According to LDA, Cs<sub>2</sub>CdPbF<sub>6</sub> [Fm-3m] (1/1 superlattice) has a mean electron mass of 0.64 m_e. At the PBEsol level, SrO<sub>2</sub> [I4/mmm] shows a volume of 13.6 Å³/atom. In the lab, it shows a volume of 13.76 Å³/atom (diffraction). According to PBEsol, Mg<sub>2</sub>ZnCuO<sub>4</sub> [P-6m2] (2/2 superlattice) has a net moment of 0.01 μB/atom. According to HSE06@PBE, a sheet of InGaSSe (two layers, parallel, Se over a hollow) (remark: doubtful) has an electron affinity of 4.41 eV. According to PBE, ZrMoN<sub>2</sub> [P-6m2] has a density of states within about 0.4 eV of the Fermi level of 0.505 states/eV per atom. At the AM05 level, ThAg2 [P6/mmm] shows a volume of 22.0 Å³/atom. When it is measured, the volume is 22.65 Å³/atom (diffraction). At the r²SCAN level, chalcopyrite MgGeP<sub>2</sub> shows a density of 3.000 g/cm³, a mean distance to the nearest neighbour of 2.382 Å, a lattice constant a of 5.757 Å, a lattice constant c of 10.62 Å and a mean distance from P to its 4 nearest neighbours of 2.434 Å. Measurements on MgGeP2 (sphalerite, F-43m) find a density of 2.92 g/cm³ (298 K, X-ray). According to PW91, CoPtGeSi [P4mm] (remark: doubtful) has a density of states within about 0.4 eV of the Fermi level of 0.525 states/eV per atom.